Calculated properties

B₄HfTi (space group P6/mmm, hexagonal), 2/2 SL by HSEsol+SOC (remark: doubtful: the average over energy may be far from the value at the Fermi level itself, and can even change the other way) => electronic density of states near the Fermi level (within about 0.4 eV) 0.090 states/eV per atom
Sr5CaAg4In2 (space group C2/m) by GGA-PBEsol => electronic density of states near the Fermi level (within about 0.4 eV) 0.620 states/eV per atom, GH 16.41 GPa, polycrystalline Young's modulus (Hill) 42.36 GPa, Poisson's ratio (Voigt–Reuss–Hill average) 0.290, vL (polycrystal) 3.183 km s⁻¹, speed of sound (shear waves, polycrystal) 1.730 km s⁻¹
Ta2MoCN2 (space group Ama2) by r2SCAN+rVV10 => electronic density of states near the Fermi level (within about 0.4 eV) 0.195 states/eV per atom
Ge₄MoTi₆W (space group C2/m, monoclinic) by optB88-vdW => electronic density of states near the Fermi level (within about 0.4 eV) 0.704 states/eV per atom
Pt₃Se₈ (space group R3̄, rhombohedral) by HSE06 hybrid DFT => electronic density of states near the Fermi level (within about 0.4 eV) 0.299 states/eV per atom, GH 37.52 GPa, polycrystalline Young's modulus (Hill) 96.90 GPa, elastic constant C11 134.2 GPa, elastic constant C12 64.48 GPa, elastic constant C13 50.20 GPa
CoPd₃Si₈ (space group Pm3̄m, cubic) by MS-B86bl => electronic density of states near the Fermi level (within about 0.4 eV) 0.234 states/eV per atom
SrAu2Al3 (space group P6/mmm) by MS-PBEl => electronic density of states near the Fermi level (within about 0.4 eV) 0.350 states/eV per atom
V2FeW (space group P4/mmm) by SCAN => electronic density of states near the Fermi level (within about 0.4 eV) 0.700 states/eV per atom
Al₂CaGa₂LiZn₄ (space group C222, orthorhombic) by DFT-LDA => electronic density of states near the Fermi level (within about 0.4 eV) 0.333 states/eV per atom, ω_max(Γ) of the simulation cell 321.4 cm-1
BaCdCu2O4 (space group Cmmm) by DFT-LDA => electronic density of states near the Fermi level (within about 0.4 eV) 0.345 states/eV per atom
Ga₄Sr (space group Fmmm, orthorhombic) by r2SCAN meta-GGA (remark: doubtful) => electronic density of states near the Fermi level (within about 0.4 eV) 0.193 states/eV per atom
tetragonal Fe2B (space group I4/mcm) by WC => electronic density of states near the Fermi level (within about 0.4 eV) 0.829 states/eV per atom, spin polarization around the Fermi energy -14.66 %, largest on-site spin moment 1.895 μ_B [measured: ordered moment 1.9 μB (tetragonal CuAl2-type, for Fe)]
AgAl (space group P4/nmm, tetragonal) by GAM (remark: doubtful: it relaxed to a cell whose proportions differ from the given one's by over 8%) => electronic density of states near the Fermi level (within about 0.4 eV) 0.251 states/eV per atom
Cr₂NiPdPt₄ (space group I4/mmm, tetragonal) by MS1 => electronic density of states near the Fermi level (within about 0.4 eV) 0.862 states/eV per atom, spin polarization around the Fermi energy 29.75 %, largest on-site spin moment 2.991 μ_B
EuNaS₂ (space group R3̄m, rhombohedral) by r2SCAN meta-GGA => electronic density of states near the Fermi level (within about 0.4 eV) 0.567 states/eV per atom, spin polarization around the Fermi energy 93.10 %, largest on-site spin moment 6.359 μ_B
GaB2N2Sb (space group P3m1) by BEEF-vdW => electronic density of states near the Fermi level (within about 0.4 eV) 0.177 states/eV per atom